| Formula | Symmetry | expt. | Theory | Result |
|---|---|---|---|---|
| cesium scandium arsenide (Cs3ScAs2) | #72 | - | HSE | computed minimum vertical gap between the valence and conduction bands 1.16 eV; computed band-gap energy (incl. SOC) 1.16 eV |
| Sr10Ca2Ga4Al10O32Te | #82 | - | HSE | computed minimum vertical gap between the valence and conduction bands 2.32 eV; computed band-gap energy (incl. SOC) 2.13 eV |
| mercury(II) metavanadate (HgV2O6) | #68 | - | HSE | computed minimum vertical gap between the valence and conduction bands 2.46 eV; computed band-gap energy (incl. SOC) 2.41 eV |
| Y2Pd2O7 | Fd-3m | - | HSE | computed minimum vertical gap between the valence and conduction bands 3.01 eV; computed band-gap energy (incl. SOC) 2.68 eV |
| gallium aluminum antimonide (GaAl3Sb4) | #215 | - | HSE | computed minimum vertical gap between the valence and conduction bands 1.34 eV; computed band-gap energy (incl. SOC) 0.90 eV |
| Sc2BrF5 | P4/mmm | - | r²SCAN | computed minimum vertical gap between the valence and conduction bands 3.74 eV |
| strontium palladium selenide (Sr4PdSe3) | #187 | - | HSE | computed minimum vertical gap between the valence and conduction bands 0.44 eV; computed band-gap energy (incl. SOC) 0.33 eV |
| CaTaSiO4N | #15 | - | HSE | computed minimum vertical gap between the valence and conduction bands 2.97 eV |
| Mg2ZnTeS2 | #36 | - | HSE | computed minimum vertical gap between the valence and conduction bands 3.50 eV; computed band-gap energy (incl. SOC) 3.34 eV |
| sodium protactinium antimonide (NaPaSb2) | #166 | - | HSE | computed minimum vertical gap between the valence and conduction bands 1.48 eV; computed band-gap energy (incl. SOC) 1.20 eV |
| SnSiSe4 | #82 | - | HSE | computed minimum vertical gap between the valence and conduction bands 2.49 eV; computed band-gap energy (incl. SOC) 2.37 eV |
| rubidium metatitanate (Rb2TiO3) | #2 | - | r²SCAN | computed minimum vertical gap between the valence and conduction bands 4.26 eV |
| Na5AgGe2Se7 | #15 | - | HSEsol | computed minimum vertical gap between the valence and conduction bands 2.09 eV; computed band-gap energy (incl. SOC) 2.08 eV; crystal density 4.04 g/cm3; energy relative to competing phases -5 meV atom⁻¹ |
| Cd3S2BrCl | #198 | - | HSE | computed minimum vertical gap between the valence and conduction bands 3.37 eV; computed band-gap energy (incl. SOC) 3.26 eV |
| hafnium titanate (HfTiO4) | #2 | HfTiO4 (orthorhombic, Pbcn): optical gap 3.42 eV (nanostructure, nanocrystalline sputtered film, allowed indirect transition, optical transmission) | HSE | computed minimum vertical gap between the valence and conduction bands 5.05 eV; computed band-gap energy (incl. SOC) 4.91 eV |
| HfNH | #62 | - | HSE | computed minimum vertical gap between the valence and conduction bands 3.08 eV |
| PbTcO3 | P31c | - | HSE | computed minimum vertical gap between the valence and conduction bands 2.68 eV |
| PtTi2O6 | P-31m | - | HSE | computed minimum vertical gap between the valence and conduction bands 2.43 eV; computed band-gap energy (incl. SOC) 1.78 eV |
| lutetium telluride (LuTe2) | #58 | - | HSE | computed minimum vertical gap between the valence and conduction bands 1.53 eV; computed band-gap energy (incl. SOC) 0.56 eV |
| GeO2 | C2/m | GeO2 (rutile, P42/mnm): band gap 4.68 eV (10 K, optical absorption) | HSE | computed minimum vertical gap between the valence and conduction bands 3.79 eV |
| Ca5Sn2As6 | Pbam | - | HSE | computed minimum vertical gap between the valence and conduction bands 0.90 eV; computed band-gap energy (incl. SOC) 0.80 eV |
| carborundum (SiC) | #173 | SiC (3C, F-43m): smallest direct gap 5.8 eV (X5v-X1c critical point transition, assigned with band calculation, reflectivity); SiC (phase not stated): density 3.2 g/cm³ (fiber) | HSE | computed minimum vertical gap between the valence and conduction bands 3.38 eV; crystal density 3.20 g/cm3; energy relative to competing phases 39 meV atom⁻¹ |
| BiMo2O7(O3) | P21/m | - | HSE | computed minimum vertical gap between the valence and conduction bands 3.48 eV |
| Ba2Sr6Hf2Sn2O14SeS | #5 | - | HSE | computed minimum vertical gap between the valence and conduction bands 4.15 eV |
| cadmium zinc beryllium sulfide (Cd2ZnBeS4) | #7 | - | HSE | computed minimum vertical gap between the valence and conduction bands 3.14 eV; computed band-gap energy (incl. SOC) 3.12 eV |
| Mg3ScN3 | P63/mmc | - | HSE | computed minimum vertical gap between the valence and conduction bands 3.51 eV |
| lead titanium oxide (Pb2TiO4) | #135 | - | HSE | computed minimum vertical gap between the valence and conduction bands 2.79 eV; computed band-gap energy (incl. SOC) 2.57 eV |
| thallium strontium telluride (Tl2SrTe2) | #166 | - | HSE | computed minimum vertical gap between the valence and conduction bands 1.90 eV; computed band-gap energy (incl. SOC) 1.29 eV |
| SrCa2SnTe4 | Fmm2 | - | HSE | computed minimum vertical gap between the valence and conduction bands 1.44 eV; computed band-gap energy (incl. SOC) 1.29 eV |
| GaRhO3 | R-3 | - | HSE | computed minimum vertical gap between the valence and conduction bands 3.39 eV; computed band-gap energy (incl. SOC) 3.34 eV |
| FeW4(N2)2(N3)22Br | #1 | - | HSE | computed minimum vertical gap between the valence and conduction bands 0.54 eV |
| sodium magnesium bismuth telluride (NaMg2BiTe) | #62 | - | HSE06+D3 | computed minimum vertical gap between the valence and conduction bands 1.40 eV; crystal density 4.82 g/cm3 |